DFT results

With DFT (r2SCAN), we obtain for ordered ZnSn0.5Ge0.5N2 in Pmn21 an a-axis lattice constant of 6.493 Å, a unit cell dimension b of 5.708 Å, a cell length c of 5.343 Å, a ρ of 6.342 g/cm^3, a mean nearest-neighbor separation of 1.933 Å and an average bond length from Ge to its 4 closest atoms of 1.871 Å.

Calculations on BaAu2GeTe4 in I222 with DFT (r2SCAN) yield an a-axis lattice constant of 7.245 Å, a unit cell dimension b of 8.491 Å and a cell length c of 8.888 Å.

Calculations on Bi_Ta in Ta3Sn in Pm-3n (1 out of 24) with DFT (r2SCAN) yield an a-axis lattice constant of 5.320 Å, a mean distance between the dopant and its 14 nearest neighbours of 3.177 Å and a relative change in mean atomic volume of 1.560 %.

Calculations on ordered Ga0.75Al0.25P0.25As0.75 in Pc with DFT (r2SCAN) yield an a-axis lattice constant of 6.895 Å, a unit cell dimension b of 6.894 Å and a cell length c of 6.894 Å.

With DFT-PBEsol, we obtain for Sb substituting for Se in NpOSe in P4/nmm (1 in 8) an a-axis lattice constant of 3.823 Å, a cell length c of 6.976 Å, a mean distance between the dopant and its 13 nearest neighbours of 3.190 Å and a relative change in mean atomic volume of 1.678 %.

Calculations on Sb_Te (site 2 of 2) in Cd7S2Se3Te2 in Cm (1 out of 6) with DFT (r2SCAN) yield an a-axis lattice constant of 7.534 Å, a unit cell dimension b of 4.349 Å, a cell length c of 25.31 Å, a mean distance between the dopant and its 4 nearest neighbours of 2.747 Å and a relative change in mean atomic volume of -0.216 %.

Calculations on Re_Ga in 2H-gallium monophosphide (dopant: Re, 25%) with DFT (r2SCAN) yield an a-axis lattice constant of 3.807 Å, a cell length c of 6.345 Å, a mean distance between the dopant and its 4 nearest neighbours of 2.311 Å and a relative change in mean atomic volume of -1.584 %.

With DFT (r2SCAN), we obtain for Nb2TiMoC4 in I-4m2 an a-axis lattice constant of 4.414 Å, a cell length c of 8.814 Å, a ρ of 7.304 g/cm^3, a mean nearest-neighbor separation of 2.189 Å and a shortest interatomic distance of 2.169 Å.

Calculations on Ti_Sn in ilmenite zinc tin trioxide (1 out of 8) with DFT (r2SCAN) yield an a-axis lattice constant of 5.273 Å, a cell length c of 14.04 Å, a mean distance between the dopant and its 6 nearest neighbours of 1.993 Å and a relative change in mean atomic volume of -1.102 %.

With DFT (r2SCAN), we obtain for Ti6RuAlC4 in P-6m2 an a-axis lattice constant of 3.048 Å and a cell length c of 18.23 Å.

Calculations on C2NH8Br in P21/m with HSE06+D3 yield an a-axis lattice constant of 4.512 Å, a unit cell dimension b of 6.129 Å and a cell length c of 8.323 Å.

Calculations on ScMnRuSi2 in I-4m2 with DFT (r2SCAN) yield an a-axis lattice constant of 3.879 Å, a cell length c of 10.18 Å, a ρ of 5.574 g/cm^3, a mean nearest-neighbor separation of 2.485 Å and a shortest interatomic distance of 2.344 Å.

Measurements on CoAsS (Pca21) find a = 5.572 Å (cobaltite, 298 K, pseudocubic cell, on the paper's own axes) and a density of 6.335 g/cm³ (cobaltite, X-ray density). Calculations on cobaltite (cobalt arsenide sulfide) with hybrid DFT (HSE06) yield an a-axis lattice constant of 5.545 Å, a unit cell dimension b of 5.552 Å, a cell length c of 5.540 Å, a ρ of 6.462 g/cm^3, a mean nearest-neighbor separation of 2.271 Å and a shortest interatomic distance of 2.271 Å.

With DFT-PBEsol, we obtain for Sc6RuCo in I4/mmm an a-axis lattice constant of 4.448 Å, a cell length c of 16.00 Å, a ρ of 4.507 g/cm^3, a mean nearest-neighbor separation of 2.809 Å and a shortest interatomic distance of 2.697 Å.

Experimentally, InP (F-43m) has a = 5.9 Å (zincblende, 298 K). With DFT-PBEsol, we obtain for indium monophosphide an a-axis lattice constant of 5.878 Å.

With DFT (r2SCAN), we obtain for Sc_Ba in perovskite barium metastannate (dopant: Sc, 25%) an a-axis lattice constant of 4.121 Å and a relative change in mean atomic volume of -0.768 %.

In the lab, HfFeP (Pnma) shows a = 6.247, b = 3.718, c = 7.137 Å (on the paper's own axes). With DFT (r2SCAN), we obtain for HfFeP in Pnma an a-axis lattice constant of 6.218 Å, a unit cell dimension b of 3.715 Å and a cell length c of 6.971 Å.

With r2SCAN+D3(BJ), we obtain for HfTaSe in P4/nmm an a-axis lattice constant of 3.486 Å, a cell length c of 9.733 Å, a ρ of 12.31 g/cm^3, a mean nearest-neighbor separation of 2.739 Å and an average bond length from Se to its 5 closest atoms of 2.720 Å.

With DFT (r2SCAN), we obtain for Cs3KAu2P2 in Pm an a-axis lattice constant of 6.439 Å, a unit cell dimension b of 6.601 Å and a cell length c of 6.737 Å.

With DFT (r2SCAN), we obtain for Pt substituting for Au (next to 11 Au and 1 Ti) in TiAu8 in I4/mmm (1 in 24) an a-axis lattice constant of 8.881 Å, a cell length c of 3.950 Å, a mean distance between the dopant and its 12 nearest neighbours of 2.911 Å and a relative change in mean atomic volume of -0.474 %.

With DFT (r2SCAN), we obtain for a vanadium substitutional on Hf in HfZr2Cu in P4/mmm (1 out of 8) an a-axis lattice constant of 3.154 Å, a cell length c of 7.927 Å, a mean distance between the dopant and its 12 nearest neighbours of 3.089 Å and a relative change in mean atomic volume of -1.362 %.

With DFT-PBEsol, we obtain for Ce substituting for Sr in SrSiO3 in Pm-3m (1 in 8) an a-axis lattice constant of 3.680 Å, a mean distance between the dopant and its 12 nearest neighbours of 2.578 Å and a relative change in mean atomic volume of 2.291 %.

When Na2NiO2 (Cmc21) is measured, a = 2.82, b = 10.14, c = 8.28 Å (diffraction, on the paper's own axes). With DFT (r2SCAN), we obtain for Na2NiO2 in Cmc21 an a-axis lattice constant of 2.806 Å, a unit cell dimension b of 10.01 Å and a cell length c of 8.277 Å.

With DFT (r2SCAN), we obtain for Hf_Ti in Ti2TaSn in P42/mmc (1 out of 16) an a-axis lattice constant of 5.245 Å, a cell length c of 5.307 Å, a mean distance between the dopant and its 14 nearest neighbours of 3.087 Å and a relative change in mean atomic volume of 0.802 %.